First-principles data

Within rSCAN, monoclinic Sn<sub>2</sub>ZnO<sub>3</sub> (C2/m) ((001)-plane biaxial strain: +3%, cell clamped out of plane) is found to have a calculated bandgap of 1.59 eV.
tetragonal SrLaGaO<sub>4</sub> (I4mm) (under biaxial strain of +1% in the (110) plane) was studied in PET-OMat-S (machine-learned potential), where its energy difference ΔE with respect to the unstrained lattice equals 2.149 meV per atom and its mean in-plane stress σ<sub>∥</sub> (positive = tensile) equals 2.454 GPa.
Within PET-OMat-S (machine-learned potential), B1 BaTe is found to have a cell volume per atom of 44.6 Å3/atom. As measured, it has a volume of 42.62 Å³/atom (diffraction).
Within r2SCAN, a free-standing 2D crystal of ZrSn<sub>3</sub>S<sub>8</sub> is found to have a calculated bandgap of 1.12 eV.